Simulation summary

- paratellurite (TeO2), -3% biaxial strain in the (110) plane: r²SCAN lowest ω_opt(Γ) (< 0 if imaginary) 61.53 cm^-1, average high-frequency dielectric constant 5.316, n_∞ (orientational average) 2.306 [measured: unstrained TeO2 (P41212): refractive index = 2.26 (at 633 nm); unstrained TeO2 (alpha, tetragonal paratellurite, P41212): electronic permittivity = 5.38 (single crystal, along c, 300 K, FT-IR reflectance)]
- Mg6CdZnSe8 [P4/mmm]: PBEsol lowest ω_opt(Γ) (< 0 if imaginary) -41.96 cm^-1
- Ga2BP3 [I-4m2]: PBEsol lowest ω_opt(Γ) (< 0 if imaginary) 94.37 cm^-1
- TiS [I41md]: LDA lowest ω_opt(Γ) (< 0 if imaginary) 220.9 cm^-1
- AgCoIn2Bi2 [F222]: HSE06 (remark: doubtful: it relaxed to a cell whose proportions differ from the given one's by over 8%) lowest ω_opt(Γ) (< 0 if imaginary) 42.68 cm^-1
- intermetallic Hf3RuZn2 [P4/mmm]: PBEsol lowest ω_opt(Γ) (< 0 if imaginary) 71.80 cm^-1, basal-plane ρ_e-ph at room temperature 36.65 μΩ·cm, ρ_ph(300 K) along c 26.95 μΩ·cm, electron-phonon coupling constant λ 0.147, electron mean free path (EMFP) at room temperature 11.28 nm
- In4PN3 [Cm]: PET-MAD-S 1.6 (machine-learned potential) lowest ω_opt(Γ) (< 0 if imaginary) 64.86 cm^-1
- Sc2GeSe [R-3m], +3.38% shear strain between [0001] and [1-100]: SevenNet-l3i5 (machine-learned potential) lowest ω_opt(Γ) (< 0 if imaginary) 103.3 cm^-1
- L12 CrPt3 [Pm-3m]: BEEF-vdW lowest ω_opt(Γ) (< 0 if imaginary) 112.4 cm^-1
- HfCuSi2 [P4/nmm], +2.4% biaxial strain in the (001) plane, other dimensions held: r²SCAN lowest ω_opt(Γ) (< 0 if imaginary) 100.6 cm^-1
- HfSn2PtS8 (hafnium tin platinum sulfide) [C2/m], -1.5% biaxial strain in the (100) plane: PBEsol lowest ω_opt(Γ) (< 0 if imaginary) -70.06 cm^-1
- MgZn4SSe4 [I-4m2]: PBEsol lowest ω_opt(Γ) (< 0 if imaginary) 46.36 cm^-1
- SiGe [P63mc], +0.5% biaxial strain in the (10-10) plane: GFN1-xTB (tight binding) lowest ω_opt(Γ) (< 0 if imaginary) 53.52 cm^-1
- Si4GeSn3 [Cm], -2% uniaxial strain along [100]: r²SCAN lowest ω_opt(Γ) (< 0 if imaginary) 61.57 cm^-1
- Cs2MgI2Cl2 [I4/mmm], -2.25% uniaxial strain along [100], other dimensions held: PBEsol lowest ω_opt(Γ) (< 0 if imaginary) 34.87 cm^-1, average high-frequency dielectric constant 3.338, n_∞ (orientational average) 1.827
- In5GaSb6 (indium gallium antimonide) [P31m]: r²SCAN lowest ω_opt(Γ) (< 0 if imaginary) 33.07 cm^-1, average lattice thermal conductivity at room temperature 10.24 W/(m K), phonon thermal conductivity perpendicular to the c-axis at room temperature 10.17 W/(m K), c-axis lattice thermal conductivity at room temperature 10.39 W/(m K), isotopically pure lattice thermal conductivity κ_pure at room temperature, averaged over x, y and z 10.29 W/(m K)